Simulation summary

r²SCAN+D4 run on Hg3GaOF7 (space group P3m1) finished: density = 7.42 g/cm³, energy above competing phases = 105 meV/atom
Boltzmann equation in r²SCAN, with Cs's mass set to 39 run on CsScHf2O6 (space group Imm2), temperature: 300, mass of: Cs, mass: 39.0 finished: mean lattice thermal conductivity at 300 K by the Boltzmann equation in r2SCAN, with one element's mass changed = 5.04 W/(m K), lattice thermal conductivity in its best direction at 300 K by the Boltzmann equation in r2SCAN, with one element's mass changed = 7.54 W/(m K), lattice thermal conductivity in its worst direction at 300 K by the Boltzmann equation in r2SCAN, with one element's mass changed = 0.77 W/(m K), ratio of the best direction's lattice thermal conductivity to the worst's at 300 K by the Boltzmann equation in r2SCAN, with one element's mass changed = 9.73, mean lattice thermal conductivity with one isotope of each element at 300 K by the Boltzmann equation in r2SCAN, with one element's mass changed = 5.05 W/(m K), mean width of the phonons, as a share of their frequency, at 300 K by the Boltzmann equation in r2SCAN, with one element's mass changed = 2.0 %
PBE run on Li2Sr2As2Te (space group R-3m) finished: net magnetic moment = 0.00 μB/atom
r2SCAN run on LaTh (space group P4/mmm) finished: calculated band gap = 0.00 eV
r²SCAN+rVV10 run on CaSbBr (space group P4/nmm) finished: volume = 27.3 Å³/atom
r²SCAN+rVV10 run on Ba2PtTe (space group R-3m) finished: lowest optical vibration = 59 cm⁻¹, highest vibration at Γ, with the longitudinal shift = 140 cm⁻¹
r2SCAN run on NiPt3Be2 (space group Cmcm) finished: density = 15.26 g/cm³, cohesive energy = 5.38 eV/atom, states at Fermi level = 0.52 per eV per atom
r2SCAN run on K3NaW2O8 (space group P-3m1) finished: volume = 17.1 Å³/atom; vs observed: K3NaW2O8 (C2/c): volume 17.39 Å³/atom (293 K, diffraction)
r2SCAN run on KTi2CO2 (space group P-3m1) finished: formation energy = -2.11 eV/atom
r²SCAN+rVV10 run on Ta3Te4 (space group P63/m) finished: net magnetic moment = 0.00 μB/atom
r2SCAN run on AuCrS2 (space group R-3m) finished: largest atomic moment = 2.74 μB, magnetisation = 0.00 T, lead of parallel spins over the best other order = -5 meV per magnetic atom
r²SCAN+rVV10 run on Ga2SnI4 (space group C2/m) finished: volume = 37.6 Å³/atom
r2SCAN run on Sc3Nb2Sn3B (space group P6_3/mcm) finished: formation energy = -0.52 eV/atom
r²SCAN+rVV10 run on NaNbOF4 (space group Cc) finished: net magnetic moment = 0.00 μB/atom
r²SCAN+rVV10 run on LaHgI3Br2 (space group Pm) finished: mean electron effective mass = 0.62 m_e
r2SCAN run on ScSiH (space group Cmcm) finished: resistivity at 300 K of a square wire 8 nm wide in r2SCAN = 33.9 μΩ cm
r²SCAN+rVV10 run on Ag3NbTe4 (space group P-43m) finished: net magnetic moment = 0.00 μB/atom
r2SCAN run on LaPdIn2 (space group Cmcm) finished: lowest optical vibration = 67 cm⁻¹, highest vibration at Γ, without the longitudinal shift = 154 cm⁻¹, frequency of La in step with its own copies = 98 cm⁻¹
r²SCAN+rVV10 run on Li4CaSn4Te7 (space group P3m1) finished: calculated Kane energy of the transition across the least direct gap = 0.33 eV
r2SCAN run on NaZnInTe3 (space group Cc) finished: calculated band gap = 1.65 eV
r2SCAN run on Ba2CeTiO6 (space group C2/m) (remark: without LO-TO splitting) finished: highest zone-center phonon frequency = 754 cm-1
r2SCAN run on Na2Cu2ZnTe3 (space group P6_3mc) finished: density = 5.14 g/cm³, energy above competing phases = 35 meV/atom, cohesive energy = 2.85 eV/atom
PBEsol, for the best-conducting or the mean polarisation run on CaGaAl (space group P-6m2), wavelength: 300, thickness: 10 finished: energy of the lowest plasmon for the best-conducting or the mean polarisation = 13.14 eV
r²SCAN+rVV10 run on Cs2SrH4 (space group I4/mmm) finished: volume = 25.5 Å³/atom